DFT results

| compound | space group | system | theory | remark | result | measured |
|---|---|---|---|---|---|---|
| Ta₂O₅ (tantalum pentoxide) | Cmmm | sheared by +3.6% between the [100] and [010] axes | HISS+SOC | - | calculated band gap 4.42 eV | unstrained Ta2O5 (phase not stated): band gap = 3.9 eV |
| TiVC2 | P4/mmm | - | HSE | - | calculated band gap 0.00 eV | - |
| MgRu₂Ge₂ | I4/mmm | - | N12 | - | energy of formation -0.26 eV/atom | - |
| La₄Y₂O₉ | P3m1 | - | HSE | doubtful: it includes the strain energy of another functional's geometry | energy of formation -3.54 eV/atom | - |
| ordered Ba₀.₅Sr₀.₅Zn₂ | P6/mmm | - | rMS-RPBEl | - | density of states within about 0.2 eV of the Fermi level 0.783 states/eV per atom | - |
| Pb3GeSi10 | R3m | on the lattice of Sn3GeSi10 | r²SCAN | - | mean distance to the nearest neighbour 2.386 Å; mean distance from the Pb site to its 4 nearest neighbours 2.613 Å | - |
| La2Ni3Ge | P-6m2 | -0.5% biaxial strain in the (0001) plane | MACE-MPA-0 (machine-learned potential) | - | energy relative to the unstrained cell 0.420 meV/atom; mean in-plane stress, positive in tension -0.672 GPa | - |
| ordered LiTa₀.₅Nb₀.₅O₂ | P3̄m1 | 2/2 superlattice | GGA-PBEsol | - | density 7.755 g/cm³; mean distance to the nearest neighbour 2.110 Å; lattice constant a 2.889 Å; lattice constant c 20.84 Å; mean distance from Nb to its 6 nearest neighbours 2.125 Å; mean distance from Ta to its 6 nearest neighbours 2.133 Å | - |
| ordered In₀.₄Ga₀.₄Al₀.₂Sb | R3m | - | PET-OMAD-S (machine-learned potential) | without LO-TO splitting | top optical phonon 309 cm-1 | - |
| Mg₃Co₂Ga | P4/mmm | - | LDA | doubtful: it includes the strain energy of another functional's geometry | energy of formation 0.12 eV/atom | - |
| NbRuCu | P63/mmc | - | WC | - | density of states within about 0.2 eV of the Fermi level 0.702 states/eV per atom | - |
| chalcopyrite zinc tin nitride | I4̄2d | - | r²SCAN | - | calculated band gap 0.39 eV | - |
| BaZnO2 | P3121 | -1% uniaxial strain along [1-100] | r2SCAN+rVV10 | - | volume 16.5 Å³/atom | unstrained BaZnO2 (P3121): volume = 17.00 Å³/atom (diffraction) |
| wolframite-type MgWO4 | P2/c | +2% biaxial strain in the (001) plane | r²SCAN | - | energy relative to the unstrained cell 6.789 meV/atom; mean in-plane stress, positive in tension 4.764 GPa | - |
| ordered In₀.₂₅Ga₀.₇₅P₀.₇₅Sb₀.₂₅ | Pm | sheared by +4.5% between the [010] and [100] axes | GGA-PBEsol | - | lowest optical phonon at the zone centre (negative if imaginary) 43.37 cm⁻¹ | - |
| YTi2Al9 | P-3m1 | - | GGA-PBEsol | - | longitudinal speed of sound in a polycrystal 7.285 km/s; transverse speed of sound in a polycrystal 4.356 km/s; elastic Debye temperature 563.9 K | - |
| Pt₃Au₂ | P3̄m1 | +2% isotropic strain within the (112̄0) plane | r²SCAN | - | lattice constant a 2.824 Å; lattice constant c 12.17 Å; density 19.72 g/cm³; mean distance to the nearest neighbour 2.744 Å; shortest distance from Pt to its first shell of neighbours 2.744 Å; longest distance from Pt to its first shell of neighbours 2.944 Å | - |
| InB₃As₂Sb₂ | P4̄m2 | - | WC | - | density of states within about 0.2 eV of the Fermi level 0.048 states/eV per atom | - |
| ScTaP2 | I41/amd | - | GGA-PBEsol | - | volume 16.5 Å³/atom | - |
| ordered HgSe₀.₈Te₀.₂ | R3m | +2.4% strain along the [0001] axis, no transverse cell relaxation | r²SCAN | - | mean distance to the nearest neighbour 2.713 Å; shortest distance from Se to its first shell of neighbours 2.679 Å; longest distance from Se to its first shell of neighbours 2.719 Å | - |
| Cu₂ZnPbS₄ | I4̄2m | - | r²SCAN | - | density 5.308 g/cm³; mean distance to the nearest neighbour 2.340 Å; lattice constant a 5.509 Å; lattice constant c 10.88 Å; mean distance from the Pb site to its 4 nearest neighbours 2.599 Å | - |
| Ag₂ZnGeTe₄ | I4̄2m | - | r²SCAN | - | density 5.858 g/cm³; mean distance to the nearest neighbour 2.674 Å; lattice constant a 6.149 Å; mean distance from Ag to its 4 nearest neighbours 2.760 Å | - |
| Ta₅Mo₂ | R3̄m | - | r²SCAN | - | resistivity from phonons at 300 K (in the basal plane) 15.62 μΩ cm; resistivity from phonons at 300 K (along c) 17.81 μΩ cm; electron-phonon coupling constant λ 0.713; electrons' mean free path at 300 K 5.063 nm | - |
| ordered InP₀.₆Sb₀.₄ | Imm2 | - | r²SCAN | - | calculated band gap 0.00 eV | - |